Simulation summary

Formula, Space group, Case, Functional, Remark, Result, experiment
Rh2MgB2, I4/mmm, -, r2SCAN, -, formation enthalpy -0.49 eV/atom, -
NbTaN, P4/nmm, -, MACE-MPA-0 (machine-learned potential), -, formation enthalpy -0.74 eV/atom, -
SnOsZr, P-62m, -, PBEsol, without LO-TO splitting, highest Γ-point phonon frequency 253 cm⁻¹, -
CrCoGe, P63/mmc, -, r2SCAN, -, mean density of states in a window of roughly ±0.2 eV centred on EF 0.535 states/eV per atom; spin polarization around the Fermi energy 31.41 %; largest on-site spin moment 2.883 μ_B, -
NaKRbAs, P6_3mc, using the RbKNaSb cell parameters, r2SCAN, -, lowest ω_opt(Γ) (< 0 if imaginary) 41.43 cm⁻¹, -
TiLa2SrO6, R-3, -, r2SCAN, -, formation enthalpy -3.46 eV/atom, -
Ge (germanium), Cmcm, -, GLLB-SC, -, theoretical electronic band gap 0.37 eV, -
InCuSn2, P4/mmm, -, PBEsol, -, mean density of states in a window of roughly ±0.2 eV centred on EF 0.430 states/eV per atom; isotropic shear modulus μ (Hill approximation) 4.27 GPa; VRH-averaged elastic modulus E 12.53 GPa; c11 67.06 GPa; c12 66.75 GPa; c13 58.87 GPa, -
Co3Si, Pm-3m, -, r²SCAN+SOC, -, mean density of states in a window of roughly ±0.2 eV centred on EF 0.807 states/eV per atom; largest on-site spin moment 1.557 μ_B; largest magnitude of the atomic orbital moment μL 0.054 μ_B, -
Hg3MgTe4, I-42m, -, r2SCAN, without LO-TO splitting, highest Γ-point phonon frequency 245 cm⁻¹, -
CaBaPCl, R3m, -, HSE06, -, theoretical electronic band gap 2.06 eV, -
BaLi4As2, R-3m, -, r2SCAN, -, hole conductivity effective mass (directional harmonic mean) 0.436 mₑ, -
WZr2TiN4, Pmm2, -, SevenNet-l3i5 (machine-learned potential), -, V/N 11.2 A^3/atom, -
Ga5P3As2, Cm, -, MACE-MPA-0 (machine-learned potential), -, formation enthalpy -0.40 eV/atom, -
V2HfC2, R-3m, -, PET-MAD-S 1.6 (machine-learned potential), -, lowest ω_opt(Γ) (< 0 if imaginary) 137.5 cm⁻¹, -
SrPbTe2, R-3m, -, PBEsol, -, V/N 35.0 A^3/atom, -
InZn2PN4, I-4, -, optB86b-vdW+U, -, hole conductivity effective mass (directional harmonic mean) 1.011 mₑ, -
Pd2In3Mg2Sr, Cm, -, optPBE-vdW, -, formation enthalpy -0.51 eV/atom, -
Ti5Rh4Ru, P4/mmm, -, r2SCAN, without LO-TO splitting, highest Γ-point phonon frequency 299 cm⁻¹, -
LuSb2O4Cl, P4/mmm, -, SCAN+rVV10, -, theoretical electronic band gap 1.19 eV, -
Sr4Ir4AlSnSi2, I4mm, -, LDA, doubtful: it includes the strain energy of another functional's geometry, formation enthalpy -0.62 eV/atom, -
TiSi4C5, Imm2, -, r2SCAN, -, isotropic shear modulus μ (Hill approximation) 134.4 GPa; VRH-averaged elastic modulus E 332.7 GPa; Poisson's ratio (Voigt–Reuss–Hill average) 0.238; longitudinal wave velocity of the polycrystalline aggregate 10.78 km/s; vt (polycrystal) 6.321 km/s, -
Ni2GeO4 (nickel germanate), Fd-3m, under biaxial strain of +2% in the (001) plane, optB86b-vdW, -, largest on-site spin moment 1.553 μ_B, "unstrained Ni2GeO4 (cubic, Fd-3m): ordered moment = 2.2 μB (for Ni, 4.2 K)"
LiFe2Si, Fm-3m, -, PBEsol, without LO-TO splitting, highest Γ-point phonon frequency 543 cm⁻¹, -
AlInZr2, P4/mmm, under biaxial strain of +1% in the (100) plane, r2SCAN, without LO-TO splitting, highest Γ-point phonon frequency 298 cm⁻¹, -
hexagonal cadmium selenide, -, under biaxial strain of +0.5% in the (10-10) plane, PBEsol+D3(BJ), -, elastic strain energy 0.274 meV/atom; half-trace of the in-plane stress tensor (compression negative) 0.340 GPa, -
PbIn2CaIBr5, P1, -, PBEsol, -, isotropic shear modulus μ (Hill approximation) 4.79 GPa; VRH-averaged elastic modulus E 13.26 GPa; frequency of the highest optical mode at Γ in the computed cell 186.8 cm⁻¹; mixing energy relative to CaIn2PbBr6 and CaIn2PbI6 in the R3 structure 1.184 meV/atom; Poisson's ratio (Voigt–Reuss–Hill average) 0.383; longitudinal wave velocity of the polycrystalline aggregate 2.353 km/s, -
ScAlO3 (scandium aluminate), R3c, -, r2SCAN, -, V/N 9.8 A^3/atom, ScAlO3 (Pnma): volume = 9.30 Å³/atom (diffraction)
Cu2HgPbS4, I-42m, -, PET-OMAD-S (machine-learned potential), -, c44 27.33 GPa; Poisson's ratio (Voigt–Reuss–Hill average) 0.362; longitudinal wave velocity of the polycrystalline aggregate 3.783 km/s; vt (polycrystal) 1.760 km/s; Debye temperature from elastic wave velocities 211.9 K, -
MgAs2, I4_122, -, PBEsol, doubtful, ε(0) 16.1, -
BiCu2LiS4, I-42m, -, r²SCAN+SOC, -, mean density of states in a window of roughly ±0.2 eV centred on EF 0.418 states/eV per atom, -
CdLa, Cmcm, -, PBEsol, -, V/N 28.2 A^3/atom, CdLa (Pm-3m): volume = 29.66 Å³/atom (diffraction)